{"formula": "vacancy-ordered double perovskite cesium hexabromoplatinate(IV)", "case": "(110) slab, 7.5 Å thick film", "xc": "PBE0@PBE", "computed direct gap Eg,dir [eV]": 3.465, "measured": "bulk Cs2PtBr6 (Fm-3m): optical gap = 1.88 eV (powder)"}
{"formula": "MgO", "sg": "Fm-3m", "xc": "revTPSS", "volume [A^3/atom]": 9.4, "measured": "volume = 9.34 Å³/atom (diffraction)"}
{"formula": "Al₂Os", "sg": "I4/mmm, no. 139", "case": "Cd_Al center, (001)-oriented, in-plane biaxial strain of -1.6%, 1 of 32 sites doped", "xc": "GGA-PBE", "remark": "doubtful", "net spin magnetization integrated over the cell [μB]": 0.254, "maximum site-projected spin moment [μB]": 0.005}
{"formula": "cristobalite-type boron orthophosphate", "case": "Ge_B center, 1 in every 5 substituted", "xc": "mBJ", "computed largest energy gap near the Fermi level [eV]": 4.550, "computed HOMO-LUMO energy gap ΔEHL [eV]": 1.719}